Calculated properties

Within PBE, Zr2SnGeO8 (space group I-42m) is found to have a unit-cell edge length a of 5.047 angstrom, a c-axis length of 10.60 angstrom, a calculated density of 6.170 g/cm^3 and a mean distance to the closest neighbouring atom of 1.964 angstrom.
Within PET-OMat-S (machine-learned potential), HfSi5C5Sn (space group P3m1) is found to have a V/N of 13.2 Å³/atom.
SrCaH4 (space group Pmn21) was studied in PBEsol, where its lowest zone-center optical phonon frequency (negative if imaginary) equals 93.34 cm^-1.
Within r2SCAN, RuNiGe4 (space group R-3m) (+2% equibiaxial strain in (10-10)) is found to have a V/N of 16.3 Å³/atom.
CaPbSn2O6 (space group Amm2) was studied in PBE, where its CBM effective mass equals 0.53 m0.
When SiO2 (P42/mnm) is measured, the optical gap is 8.75 eV (single crystal, 290 K, optical absorption threshold). stishovite (silica) was studied in GW (G0W0 from PBE), where its calculated band gap equals 8.37 eV.
Within WC, WGeSi (space group Cmcm) (-0.8% uniaxial strain along [100]) is found to have a mean density of states in a window of roughly ±0.2 eV centred on EF of 0.156 states/eV per atom.
Within PBEsol, InAlAsSb (space group Pmm2) (fixed InAlPSb cell) is found to have a mean distance to the closest neighbouring atom of 2.700 angstrom and a mean distance between the arsenic site and the 4 closest atoms of 2.674 angstrom.
Within PET-MAD-S 1.6 (machine-learned potential), HfZrTiN3 (space group P3m1) is found to have a compression modulus of 221 GPa.
Experimentally, ZnSiO3 (C2/c) has a volume of 11.05 Å³/atom (diffraction). zinc metasilicate (space group Cm) was studied in SevenNet-l3i5+D3(BJ) (machine-learned potential), where its V/N equals 10.0 Å³/atom.
Ga5AlSb6 (space group Cm) was studied in PBE, where its calculated density equals 5.091 g/cm^3, its mean distance to the closest neighbouring atom equals 2.688 angstrom, its unit-cell edge length a equals 16.32 angstrom, its cell parameter along the b axis equals 4.387 angstrom, its c-axis length equals 10.48 angstrom and its conventional-cell β equals 105.9 °.
Within PBEsol, Sn2GeSi3N8 (space group Pm) (biaxially strained by -3% in the (001) plane, cell otherwise fixed) (remark: doubtful) is found to have a hole effective mass (harmonic mean over directions) of 1.446 m0 and an E_strain of 24.42 meV per atom.
Within PBE, InGaAl2P4 (space group P-4m2) is found to have a calculated band gap of 1.61 eV.
Within PBE+D3(BJ), ordered WS1.5Se0.5 (space group P-6m2) is found to have a calculated density of 8.350 g/cm^3, a mean distance to the closest neighbouring atom of 2.430 angstrom, a unit-cell edge length a of 3.184 angstrom, a c-axis length of 24.59 angstrom and a mean distance between the tungsten site and the 6 closest atoms of 2.440 angstrom.
SbB7P8 (space group Pmm2) was studied in r2SCAN+D3(BJ), where its mean density of states in a window of roughly ±0.4 eV centred on EF equals 0.225 states/eV per atom.
Within PET-OMat-S (machine-learned potential), PtCuAl3 (space group I4mm) is found to have a lowest zone-center optical phonon frequency (negative if imaginary) of 56.51 cm^-1.
Hf2Ti3O10 (space group R-3m) (at 10 GPa) was studied in SevenNet-l3i5+D3(BJ) (machine-learned potential), where its V/N equals 9.5 Å³/atom.
ordered Hf0.5Zr0.5O2 (space group P2_1/m) was studied in PBEsol, where its mean distance between the zirconium site and the 5 closest atoms equals 2.097 angstrom.
Within PBE, BaSrHfTiO6 (space group F-43m) (-0.75% equibiaxial strain in (001)) is found to have a calculated smallest direct gap of 2.470 eV.
Within PBEsol, SrTiNi2Bi2 (space group R3m) (+1.6% equibiaxial strain in (0001)) is found to have a unit-cell edge length a of 4.441 angstrom, a c-axis length of 23.52 angstrom, a calculated density of 8.320 g/cm^3, a mean distance to the closest neighbouring atom of 2.568 angstrom, a minimum distance from Ti to its nearest neighbors of 2.267 angstrom and a d_max from Ti to its first coordination shell of 2.267 angstrom.
Within PET-OMat-S (machine-learned potential), Cs2LiBiCl6 (space group P4/mmm) (remark: without LO-TO splitting) is found to have a highest-frequency Γ mode without LO–TO splitting of 244 cm^-1.
neodymium manganite (space group Pm-3m) was studied in PBEsol (remark: not the ground state), where its magnetic moment equals 1.32 μB per atom.
Within r2SCAN, ScTaO4 (space group I-4m2) is found to have a CBM effective mass of 0.52 m0.
Experiment gives unstrained YCu5 (P6/mmm) a volume of 14.76 Å³/atom (diffraction). Within optB88-vdW, CaCu5-type YCu5 (space group P6/mmm) (-1.5% equibiaxial strain in (0001)) is found to have a V/N of 14.4 Å³/atom.